First-principles data

formula	space group	system	theory	result	lab value
trigonal Sc2InGaO6	P-3m1, #164	-	MACE-MPA-0+D3(BJ) (machine-learned potential)	elastic constant C44 65.58 GPa; Poisson's ratio (Hill) 0.370; isotropic aggregate VP 6.551 km s⁻¹; shear sound speed (polycrystalline) 2.980 km s⁻¹; Debye characteristic temperature from elastic data 432.6 K	-
Ga3AlO6	Cm	at 12 GPa	GW (G0W0 from PBE)	calculated direct gap Eg,dir 5.389 eV	Al0.5Ga1.5O3 (alloy, monoclinic beta, C2/m): band gap = 5.15 eV (film, XPS energy loss onset)